Compound; Space group; System; Theory; Remark; Result; observed
monoclinic Sc2GeSiO7; Cm; -; DFT-PBE; -; electron effective mass 2.39 m_e; -
Pb3BiSb5Te12; -; sheet; r²SCAN+rVV10; -; electron affinity χ 4.31 eV; -
hexagonal AgBeSb; P63mc; -; PET-MAD-S 1.6 (machine-learned potential); without LO-TO splitting; highest-frequency Γ mode without LO–TO splitting 432 cm^-1; -
trigonal Hg2AsBr; P3m1; -; optB88-vdW; -; "C13 12.10 GPa; C33 37.73 GPa; C44 0.68 GPa; Poisson's ratio (Voigt–Reuss–Hill average) 0.435"; -
rhombohedral ordered AlTe0.5Se0.5; R3m; -; DFT (LDA); -; directionally averaged hole effective mass (harmonic mean) 0.298 m_e; -
orthorhombic NaTa3O8; Pmmn; under uniaxial strain of +1.2% in the [010] direction; SevenNet-0+D3(BJ) (machine-learned potential); -; volume per atom 14.4 Å³/atom; unstrained NaTa3O8 (Ibam): volume = 11.05 Å³/atom (diffraction)
orthorhombic SiSe2; Ibam; -1.5% biaxial strain in the (100) plane; rev-vdW-DF2; -; volume per atom 27.1 Å³/atom; unstrained SiSe2 (Ibam): volume = 28.28 Å³/atom (diffraction)
Sn3SiC4; P-43m; -1.6% biaxial strain in the (001) plane; SevenNet-l3i5 (machine-learned potential); -; "total energy per atom referenced to zero strain 4.472 meV/atom; mean in-plane normal stress in the tension-positive convention -3.071 GPa"; -
tetragonal PtCoB2; I-4m2; -; DFT-PBE; -; "lattice parameter along the a axis 3.168 Å; unit-cell edge length c 14.99 Å; crystallographic density Dx 12.17 g/cm3; mean nearest-neighbour (NN) spacing 1.996 Å; shortest Pt–neighbor distance in the first coordination shell 2.306 Å; maximum distance from Pt to its first-shell neighbors 2.815 Å"; -
beta-Li3PO4; Pmn21; +2.4% uniaxial strain along [001], other dimensions held; DFT-PBE; -; "mean nearest-neighbour (NN) spacing 1.714 Å; shortest Li–neighbor distance in the first coordination shell 1.955 Å; maximum distance from Li to its first-shell neighbors 2.052 Å"; -
cubic RbPbI3; Pm-3m; -; PBE0; -; theoretical electronic band gap 2.67 eV; -
rhombohedral WTiC; R3m; -; PET-MAD-S 1.6 (machine-learned potential); -; lowest zone-center optical phonon frequency (negative if imaginary) 194.6 cm^-1; -
tetragonal LuTiAl2O6; P4/mmm; -; MACE-MPA-0 (machine-learned potential); -; lowest zone-center optical phonon frequency (negative if imaginary) -282.7 cm^-1; -
ZnBi; Pbca; +0.8% biaxial strain in the (001) plane; DFT-PBEsol; -; volume per atom 26.5 Å³/atom; unstrained ZnBi (P63mc): volume = 33.44 Å³/atom (diffraction)
HfZr2TiN4; P4mm; -; MACE-MPA-0 (machine-learned potential); -; lowest zone-center optical phonon frequency (negative if imaginary) 94.82 cm^-1; -
monoclinic ScCu2AlO4; C2/m; -; DFT-PBEsol; -; static dielectric constant ε0 12.0; -